[r²SCAN+D3(BJ)-ATM] La₂GeI₂ [R-3m]: volume = 37.9 Å^3/atom [experiment: volume = 37.51 Å³/atom (diffraction)]
[EAM (force field)] Ta₄W₅ [P-3m1]: volume = 16.7 Å^3/atom
[SevenNet-l3i5 (machine-learned potential)] CsRb₃Pd₂H₈ [P-4]: volume = 22.7 Å^3/atom
[GGA-PBEsol] LaRu₂NiGa₄ [R-3m]: volume = 16.6 Å^3/atom
[SevenNet-0 (machine-learned potential)] Ta₂NbRu [Fm-3m]: volume = 16.9 Å^3/atom
[TM] NbCoSi [P4/nmm]: volume = 13.3 Å^3/atom
[EAM (force field)] TiCu4 [Pnma]: volume = 13.0 Å^3/atom
[PET-MAD-S 1.6 (machine-learned potential)] SrTaIr [P4/nmm]: volume = 25.6 Å^3/atom